* CuAlSnO4 [Imma]: PBE lattice constant a 5.842 Å, lattice constant b 6.352 Å, lattice constant c 8.661 Å
* CaMgSe2 [P4/mmm]: PBEsol volume 23.0 Å³/atom
* Al5InAs3P3 [P1]: PBE hole mass (harmonic mean over directions) 0.275 m_e
* KTlTiF6 [P3m1]: SCAN volume 15.1 Å³/atom
* (11-20) HfMoN2 surface [P-6m2], 4.5 Å thick film: vdW-DF-C09 work function 3.47 eV
* (010) PtPdGeSi surface [Pmc2_1], 18.3 Å thick film: PBEsol surface energy 1.72 J/m2
* GaAl4As5 [Imm2], (100) surface, 6.0 Å film: PBE+D3 (remark: doubtful: the cell isn't fully relaxed) computed band gap 0.34 eV
* Ga2Al2As3Sb [R3m]: PET-MAD-S 1.6 (machine-learned potential) volume 24.3 Å³/atom
* CdCl2, free-standing 2D crystal: PBE+D3(BJ) electron affinity 4.03 eV
* Na5Cl4Br [R-3m], neutral H interstitial (H_{i}), supercell size: 30 atoms: PBEsol (remark: doubtful) largest spin moment on one atom 0.206 μB
* ZrMoWN3 [Cmc2_1]: rSCAN density of states within about 0.4 eV of the Fermi level 0.276 states/eV per atom
* Fe8CN [Fm-3m]: PBE density of states within about 0.4 eV of the Fermi level 1.077 states/eV per atom, spin polarisation near the Fermi level -38.85 %, largest spin moment on one atom 2.990 μB
* Mn2SbBi [P-6m2]: SevenNet-l3i5 (machine-learned potential) formation energy 0.07 eV/atom
* Al3InP4 [P-43m]: revPBE (remark: doubtful: it includes the strain energy of another functional's geometry) energy of mixing from InP and AlP in the F-43m structure 13.67 meV/atom
* BeZnO2 [Cm]: MACE-MPA-0 (machine-learned potential) energy of mixing from BeO and ZnO in the P63mc structure 45.11 meV/atom
* Ga2AlN3 [I-4m2]: mBJ computed band gap 3.56 eV [lab value: Ga2AlN3 (alloy, P63mc): band gap = 4.09 eV (film, photoluminescence peak)]
* (11-20) MgZnO2 surface [P3m1], 4.9 Å thick film: PBE surface energy 1.13 J/m2
* (11-20) InGaAlN3 surface [P3m1], 6.5 Å thick film: vdW-DF2 ionization potential 5.68 eV
* KH2PO3S [Cm], neutral vacant O site (VO) (next to 1 H), 32-atom supercell, elemental reference states: r2SCAN formation energy 3.64 eV
* SnO [Pmn21], sheet, 4 layers: rev-vdW-DF2 computed smallest direct gap 2.197 eV [lab value: bulk SnO (P4/nmm): smallest direct gap = 2.27 eV]
* β-PbO: PBE+D3(BJ) hole mass (harmonic mean over directions) 2.232 m_e
* Ir2PtAl4 [C2/m]: MACE-MPA-0 (machine-learned potential) formation energy -0.60 eV/atom
* PbCdTe2 [P6_3mc], free-standing 2D crystal, 1 layer thick: rVV10 (remark: doubtful) work function 3.14 eV
* η-TiNi3: PBEsol formation energy -0.51 eV/atom [lab value: formation enthalpy = -140 kJ/mol, or -0.363 eV/atom (D024)]
* Zr2CN [P4/mmm], neutral Zr vacancy (next to 2 C and 4 N), 32-atom cell: r2SCAN+SOC density of states within about 0.4 eV of the Fermi level 0.189 states/eV per atom
* (010) InGa2As3 surface [Imm2], 18.7 Å thick film: PBEsol ionization potential 4.80 eV
* Ta2Si [I4/mcm], neutral H interstitial (H_{i}), Si-rich limit, 24-atom supercell: PBE (remark: doubtful: it includes the strain energy of another functional's geometry) formation energy 0.02 eV
* GeSi5N8 [Pm], neutral N vacancy (site 1 of 8), 28-atom cell: PBEsol net spin moment of the cell 0.957 μB, largest spin moment on one atom 0.196 μB
* (010) TiPdSi2 surface [Pmn2_1], 5.7 Å thick film: r2SCAN work function 4.57 eV
* Ga3Al2P5 [Cm]: TPSS (remark: doubtful) electron effective mass 0.35 m_e
* rock-salt ZrN [Fm-3m], (110) surface, 11.4 Å film: PBE computed band gap 0.00 eV [lab value: bulk ZrN (NaCl type, Fm-3m): band gap = 0 eV (a metal, no gap)]
* Si13C3 [Pm], Sb-for-Si substitution (SbSi) (site 11 of 13), Sb doping level: 7.69%: PBE density of states within about 0.4 eV of the Fermi level 0.200 states/eV per atom